Relaxed structures from a DFT study of P on O's site in PbTiO3 (P4mm)

They can include metastable forms and reference structures, such as a clean host or a free molecule. Learned potentials proposed many of the starting structures, and made any amorphous part.

A periodic cell (O35PPb12Ti12, charge +4, net moment 1 μB), relaxed in DD-RSH-CAM:
60
Lattice="7.6846 -3.8423 4.4826 3.8423 7.6846 -4.4826 -3.8423 7.6846 4.4826" pbc="T T T"
O 3.928 5.88 -2.743
Ti 5.688 5.546 -2.238
O 1.989 1.905 -0.729
O 1.979 5.683 -0.619
O 1.994 9.614 -0.638
O 5.68 5.6 -0.526
Pb 11.416 3.804 0.033
Pb 0.008 7.717 0.049
Pb -0.032 11.485 0.041
Pb -0.005 3.89 0.095
Pb 3.865 3.868 0.101
Pb 3.839 7.68 0.11
Pb 3.844 11.501 0.052
Pb 7.678 3.832 0.185
Pb 7.66 7.63 0.313
O 0.007 5.796 1.62
O 1.933 7.691 1.626
O 0.008 9.614 1.609
O 0.094 1.745 1.727
O 9.569 3.792 1.685
O 3.838 5.752 1.71
O 5.752 7.676 1.717
O 3.843 9.608 1.678
O 1.944 11.513 1.72
P 3.697 0 1.791
O 7.614 1.801 1.799
O 5.695 3.813 1.814
O 1.902 3.855 1.763
O 7.671 5.73 1.756
O 3.784 1.758 1.857
O 5.309 0.003 1.975
Ti 9.625 5.718 2.142
Ti 1.949 5.808 2.119
Ti 1.954 9.583 2.101
Ti 5.728 9.604 2.124
Ti 9.621 1.905 2.161
Ti 5.722 5.775 2.188
Ti 5.811 2.019 2.282
Ti 1.841 2.117 2.253
Pb -0.109 7.707 3.627
O -1.846 5.847 3.745
O 1.845 5.885 3.824
O 1.864 9.526 3.81
O 5.76 9.632 3.846
O 5.826 -2.079 3.941
O 5.718 5.862 3.908
O 1.822 2.048 3.962
O 5.788 1.965 3.995
Pb 3.877 7.728 4.518
Pb 3.849 3.842 4.617
O 3.819 1.916 6.146
O 5.727 3.894 6.122
O 5.825 7.739 6.087
O 5.814 -0.049 6.167
O 1.879 3.877 6.197
O 3.761 5.921 6.203
O -0.056 5.933 6.332
Ti 5.744 1.901 6.518
Ti 5.736 5.835 6.529
Ti 1.969 5.659 6.707

A periodic cell (O35PPb12Ti12, charge +3), relaxed in DD-RSH-CAM with forces of up to 0.11 eV/Å left:
60
Lattice="7.6846 -3.8423 4.4826 3.8423 7.6846 -4.4826 -3.8423 7.6846 4.4826" pbc="T T T"
O 3.814 5.73 -2.953
Ti 5.677 5.555 -2.496
O 5.615 5.731 -0.794
O 1.957 9.547 -0.739
O 1.984 5.82 -0.642
O 1.734 1.756 -0.444
Pb 3.791 7.659 0.029
Pb 7.603 3.812 0.12
Pb -0.034 4.023 0.109
Pb -0.031 7.693 0.145
Pb 7.696 7.667 0.128
Pb 3.798 11.488 0.127
Pb 3.913 3.953 0.172
P 1.39 0.944 0.924
O 9.649 3.82 1.556
O 5.775 7.617 1.625
O 3.786 9.583 1.648
O 5.752 0.035 1.743
O 0.308 1.843 1.718
O 7.722 1.931 1.689
O 5.816 3.883 1.671
O 0.01 5.83 1.715
O 3.851 5.79 1.712
O 7.694 5.772 1.691
O 1.913 7.711 1.671
O 1.905 11.447 1.667
O 1.931 4.025 1.792
O -0.054 9.577 1.792
Ti 5.658 9.483 1.925
O 3.946 2.083 1.988
Ti 9.539 5.707 2.047
Ti 9.622 1.916 2.135
Ti 5.828 1.943 2.218
Ti 5.737 5.76 2.184
Ti 1.924 5.88 2.201
Ti 1.885 9.552 2.179
Ti 2.213 2.38 2.534
O 5.691 9.434 3.709
O 5.759 -1.914 3.879
O 5.934 1.92 3.937
O -1.922 5.683 3.892
O 5.766 5.782 3.906
O 1.842 5.948 3.934
O 1.929 9.559 3.892
Pb 7.211 11.118 4.079
O 1.932 1.9 4.226
Pb 7.575 7.547 4.557
Pb 0.257 7.603 4.585
Pb 3.894 7.707 4.642
Pb 3.879 3.868 4.768
O 5.873 -0.045 6.145
O 3.885 1.898 6.197
O 1.887 3.878 6.216
O 5.731 3.87 6.228
O 3.846 5.757 6.237
O -0.094 5.857 6.152
O 5.756 7.634 6.254
Ti 5.777 1.867 6.663
Ti 5.721 5.727 6.681
Ti 1.88 5.776 6.656

A periodic cell (O35PPb12Ti12, charge +2, net moment 1 μB), relaxed in DD-RSH-CAM with forces of up to 0.16 eV/Å left:
60
Lattice="7.6846 -3.8423 4.4826 3.8423 7.6846 -4.4826 -3.8423 7.6846 4.4826" pbc="T T T"
O 3.829 5.544 -2.831
Ti 5.675 5.506 -2.337
O 1.958 2.049 -0.675
O 1.95 5.749 -0.68
O 1.938 9.505 -0.693
O 5.678 5.586 -0.623
Pb 7.63 3.809 0.117
Pb 0.07 3.932 0.074
Pb 3.855 3.888 0.122
Pb 3.79 7.634 0.137
Pb -0.024 7.69 0.115
Pb 7.743 7.661 0.148
Pb 3.81 11.558 0.139
O 9.715 3.807 1.541
O 7.716 1.925 1.648
O 5.806 7.638 1.63
O 5.735 0.045 1.696
P 1.288 0.41 1.724
O 5.817 3.851 1.7
O 7.719 5.733 1.677
O 0.021 5.808 1.677
O 3.83 5.782 1.74
O 1.915 7.686 1.668
O 3.835 9.546 1.674
O 0.012 9.61 1.664
O 1.98 11.425 1.667
O 1.878 3.98 1.78
O 0.302 1.675 1.914
O 3.931 2.045 1.907
Ti 5.718 9.538 1.943
Ti 9.65 1.906 2.086
Ti 5.735 5.738 2.137
Ti 9.554 5.689 2.093
Ti 1.892 9.55 2.147
Ti 5.851 1.938 2.198
Ti 1.891 5.851 2.224
Ti 2.231 2.327 2.531
O 5.835 9.584 3.713
O 5.81 -1.929 3.832
O -1.901 5.712 3.837
O 5.932 1.881 3.913
O 5.777 5.771 3.85
O 1.787 5.912 3.944
O 1.851 9.567 3.865
Pb 7.349 11.327 4.007
O 2.02 2.043 4.243
Pb 7.603 7.611 4.509
Pb 0.069 7.747 4.616
Pb 3.849 7.693 4.608
Pb 3.938 3.915 4.732
O 5.72 7.678 6.071
O 5.905 -0.1 6.154
O 3.916 1.898 6.166
O 1.894 3.9 6.213
O 5.757 3.853 6.197
O 3.807 5.78 6.168
O -0.143 5.881 6.189
Ti 5.811 1.882 6.613
Ti 1.882 5.809 6.597
Ti 5.781 5.806 6.61

A periodic cell (O35PPb12Ti12, charge +1), relaxed in DD-RSH-CAM with forces of up to 0.21 eV/Å left:
60
Lattice="7.6846 -3.8423 4.4826 3.8423 7.6846 -4.4826 -3.8423 7.6846 4.4826" pbc="T T T"
O 3.825 5.522 -2.797
Ti 5.664 5.539 -2.241
O 1.971 2.056 -0.736
O 1.937 5.732 -0.687
O 1.961 9.52 -0.704
O 5.688 5.515 -0.515
Pb 7.65 3.794 0.122
Pb 0.086 3.897 0.06
Pb 3.853 3.869 0.149
Pb 0.008 7.69 0.111
Pb 3.824 7.652 0.121
Pb 7.721 7.649 0.151
Pb 3.798 11.596 0.156
O 9.712 3.796 1.552
O 0.028 5.809 1.642
O 5.798 7.644 1.615
O 0.012 9.622 1.623
O 5.72 0.048 1.708
O 7.706 1.914 1.652
O 5.836 3.841 1.735
O 7.739 5.736 1.681
O 1.91 7.694 1.701
O 3.833 9.565 1.694
O 1.961 11.445 1.655
P 1.409 0.284 1.787
O 1.843 3.955 1.761
O 3.83 5.747 1.76
O 0.329 1.589 1.875
O 3.919 2.068 1.928
Ti 5.723 9.576 1.968
Ti 9.647 1.902 2.08
Ti 5.74 5.734 2.131
Ti 9.593 5.688 2.082
Ti 5.834 1.92 2.214
Ti 1.897 5.845 2.225
Ti 1.9 9.572 2.158
Ti 2.176 2.285 2.521
O 5.86 9.6 3.721
O 5.819 -1.912 3.828
O -1.883 5.73 3.765
O 5.784 5.779 3.845
O 5.919 1.872 3.931
O 1.823 5.835 3.938
O 1.868 9.641 3.868
Pb 7.454 11.368 4.075
O 1.99 2.099 4.248
Pb 7.633 7.636 4.506
Pb 3.788 7.705 4.603
Pb -0.169 7.781 4.59
Pb 3.905 3.927 4.713
O 5.711 7.684 6.027
O 5.939 -0.107 6.141
O 3.908 1.894 6.146
O 3.798 5.795 6.147
O 1.882 3.914 6.223
O 5.766 3.861 6.161
O -0.172 5.898 6.228
Ti 5.817 1.882 6.544
Ti 5.783 5.818 6.546
Ti 1.866 5.826 6.599

A periodic cell (O35PPb12Ti12, net moment 1 μB), relaxed in DD-RSH-CAM with forces of up to 0.14 eV/Å left:
60
Lattice="7.6846 -3.8423 4.4826 3.8423 7.6846 -4.4826 -3.8423 7.6846 4.4826" pbc="T T T"
O 3.879 5.603 -2.725
Ti 5.753 5.413 -2.14
O 1.941 1.966 -0.712
O 1.955 5.783 -0.656
O 1.953 9.581 -0.684
O 5.74 5.479 -0.417
Pb -0.011 3.872 0.084
Pb -0.026 7.707 0.068
Pb 3.876 7.697 0.096
Pb 7.686 7.678 0.129
Pb -0.03 11.503 0.06
Pb 3.821 3.841 0.169
Pb 7.7 3.801 0.203
Pb 3.81 11.55 0.151
O 9.709 3.822 1.628
O 1.888 4.009 1.625
O 7.726 5.741 1.647
O -0.004 5.826 1.632
O 1.927 7.697 1.629
O 5.793 7.685 1.601
O -0.003 9.57 1.636
O 1.903 11.372 1.608
O 5.65 0.013 1.682
O 7.689 1.893 1.695
O 0.04 2.075 1.743
O 5.801 3.823 1.741
O 3.84 5.785 1.711
O 3.844 9.589 1.71
O 3.798 2.087 1.84
P 1.897 0.001 1.867
Ti 9.66 1.909 2.127
Ti 5.769 5.755 2.083
Ti 9.659 5.773 2.096
Ti 1.909 5.85 2.137
Ti 1.913 9.543 2.141
Ti 5.768 9.625 2.069
Ti 5.728 1.927 2.176
Ti 1.908 2.274 2.34
O -1.915 5.754 3.748
O 5.803 5.817 3.799
O 5.856 9.592 3.793
O 5.849 -1.915 3.875
O 5.793 1.905 3.885
O 1.84 5.821 3.856
O 1.855 9.584 3.859
O 1.873 2.2 4.06
Pb 7.632 11.499 4.429
Pb 0.008 7.695 4.471
Pb 3.844 3.903 4.639
Pb 3.841 7.706 4.642
O 5.753 0.011 6.103
O 3.844 1.932 6.09
O 5.731 3.873 6.107
O 3.81 5.822 6.137
O 5.761 7.685 6.089
O 1.96 3.877 6.211
O -0.043 5.612 6.32
Ti 5.766 1.926 6.531
Ti 1.887 5.775 6.645
Ti 5.769 5.787 6.559

A periodic cell (O35PPb12Ti12, charge -1), relaxed in DD-RSH-CAM with forces of up to 0.10 eV/Å left:
60
Lattice="7.6846 -3.8423 4.4826 3.8423 7.6846 -4.4826 -3.8423 7.6846 4.4826" pbc="T T T"
Pb 3.888 7.651 -4.436
O 3.844 5.51 -2.729
Ti 5.767 5.418 -2.175
O 1.928 1.964 -0.677
O 1.945 5.778 -0.659
O 1.943 9.585 -0.69
O 5.771 5.46 -0.452
Pb -0.039 3.883 0.087
Pb 3.83 3.851 0.136
Pb -0.034 7.7 0.097
Pb 3.872 7.698 0.065
Pb 7.675 7.692 0.096
Pb -0.04 11.484 0.075
Pb 3.834 11.528 0.139
Pb 7.728 3.806 0.188
O 1.895 4.009 1.585
O -0.013 5.812 1.637
O 7.728 5.755 1.635
O 1.924 7.692 1.643
O 5.788 7.678 1.569
O 1.911 11.361 1.593
O 5.639 0.009 1.713
O 7.691 1.886 1.684
O 0.004 2.156 1.732
O 5.847 3.843 1.722
O 9.722 3.817 1.667
O 3.851 5.77 1.681
O -0.014 9.577 1.655
O 3.847 9.581 1.686
O 3.841 2.163 1.8
P 1.899 -0.004 1.914
Ti 9.654 1.896 2.123
Ti 1.915 5.838 2.13
Ti 5.776 5.754 2.072
Ti 9.65 5.786 2.087
Ti 1.921 9.541 2.148
Ti 5.768 9.608 2.099
Ti 5.732 1.949 2.161
Ti 1.912 2.261 2.288
O -1.92 5.735 3.781
O 1.889 5.751 3.841
O 5.795 5.812 3.787
O 5.788 9.501 3.812
O 5.8 -1.892 3.891
O 5.783 1.944 3.871
O 1.913 9.63 3.86
O 1.9 2.213 4.01
Pb -0.028 7.685 4.577
Pb 3.828 7.694 4.646
Pb 3.825 3.889 4.654
O 5.734 0.036 6.107
O 3.839 1.924 6.115
O 5.736 3.866 6.126
O 5.717 7.651 6.104
O 1.967 3.84 6.22
O 3.803 5.798 6.157
O -0.003 5.533 6.293
Ti 5.753 1.919 6.56
Ti 5.756 5.773 6.59
Ti 1.887 5.748 6.665
